Calculated properties

When L10 NiPt is calculated with HSE, the electronic DOS in a window of about ±0.4 eV centered on the Fermi energy is 0.343 states/eV per atom, the spin polarization near E_F is -36.92 % and the largest local spin magnetic moment μ_spin is 1.328 μ_B. When Ni0.5Pt0.5 (alloy, Fm-3m) is measured, the ordered moment is 0.28 μB (for Ni, magnetic diffuse neutron scattering). We ran r²SCAN on hafnium substituting for molybdenum (Hf_Mo) (site 2 of 2) in V5Mo3 in P4/mmm, no. 123 (substitution level 1/12) and found that its electronic DOS in a window of about ±0.4 eV centered on the Fermi energy is 1.154 states/eV per atom.